Simulation summary

r2SCAN0 run on K3SmP2O8 [No. 11] finished: density = 3.89 g/cc, E_hull (compound itself excluded from the hull) = -50 meV atom⁻¹
HSE06 hybrid DFT run on CrCl3 [C2/m] finished: computed Eg^dir = 3.94 eV [experimental value: optical gap = 3.1 eV (monoclinic layered, optical transmission)]
r2SCAN meta-GGA run on Li3InCl6 [Fmmm] finished: magnetization M = 0.0 μ_B/atom
PBE+U run on FeNaO2 [No. 33] finished: computed electronic band gap = 2.9 eV
r2SCAN meta-GGA run on Ta2Ba2Ra2O9 [No. 194] finished: atomic volume = 18 Å^3/atom
HSE06 hybrid DFT run on Bi2CaBa2 [No. 36] finished: computed Eg^dir = 1.45 eV
r2SCAN+rVV10 run on Li2SCl6 [No. 136] finished: computed electronic band gap = 2.1 eV
r2SCAN meta-GGA run on ZnCs2ClF3 [No. 62] finished: ΔHf = -2.6 eV per atom
HSE06 hybrid DFT run on BPO4 [No. 9] finished: atomic volume = 11 Å^3/atom [experimental value: BPO4 (P3121): volume = 9.48 Å³/atom (diffraction)]
r2SCAN+rVV10 run on HgPb4S5 [No. 12] finished: computed Eg^dir = 1.11 eV
r2SCAN+rVV10 run on Cu2SiS3 [No. 44] finished: ΔHf = -0.5 eV per atom
r2SCAN meta-GGA run on AuTi3C2 MAX phase finished: modulus of rigidity = 93 GPa, Young's modulus = 240 GPa
r2SCAN meta-GGA run on TaUCsO6 [No. 74] finished: computed electronic band gap = 2.0 eV
r2SCAN meta-GGA run on HgSr2S3 [No. 5] finished: ΔHf = -1.7 eV per atom
mBJ run on HfGeTe4 [No. 36] finished: computed offset of the smallest direct gap above Eg from the modified Becke–Johnson (mBJ) potential = 0.05 eV
an optimally tuned hybrid (PBE-based, with a spin-orbit correction) run on scheelite-type PbWO4 [I41/a] finished: offset of the lowest direct gap above the band gap, calculated with the optimally tuned hybrid = 0.12 eV
r2SCAN meta-GGA run on Ba2HfO4 [I4/mmm] finished: magnetization M = 0.0 μ_B/atom
r2SCAN+U run on FeSr9O10 [No. 47] finished: largest site-resolved magnetic moment = 3.27 Bohr magnetons, magnetization = 0.00 T, energetic preference for ferromagnetism over the lowest-lying alternative ordering = -91 meV per magnetic atom
r2SCAN+rVV10 run on CuNBr [No. 64] finished: computed electronic band gap = 2.4 eV
r2SCAN+U run on MnNiF4 [No. 109] finished: maximum altermagnetic splitting ΔE_max = 0.16 eV, average altermagnetic (AM) splitting of opposite-spin bands = 0.051 eV, energy of the lowest non-altermagnetic order relative to the lowest altermagnetic order = 7.5 meV per magnetic atom
LAK run on MgP4 [No. 14] finished: magnetization M = 0.0 μ_B/atom
r2SCAN meta-GGA run on ZnRh2Mg [No. 225] finished: density = 8.80 g/cc, cohesion energy = 3.97 eV per atom, DOS at the Fermi level = 0.478 per eV per atom
r2SCAN+rVV10 run on AgCs2Cl3 [No. 62] finished: ΔHf = -1.8 eV per atom
r2SCAN+rVV10 run on AlNaS2 [No. 164] finished: ΔHf = -1.4 eV per atom